Computed values

crystal, symmetry, system, observed, functional, remark, atomic volume [A^3/atom]
VCd12, Im-3, -, -, r2SCAN, -, 21.9
CoPd4Zn, P4/mmm, -, -, r2SCAN, doubtful: the cell isn't fully relaxed, 14.0
Mg4GaPb, P4/mmm, -, -, MACE-MPA-0 (machine-learned potential), -, 25.0
C8H18N2O4, C2/m, at 4 GPa, "C8H18N2O4 (C2/m) at ambient pressure: volume = 8.38 Å³/atom (298 K, diffraction)", PET-OMat-S+D3(BJ) (machine-learned potential), -, 6.9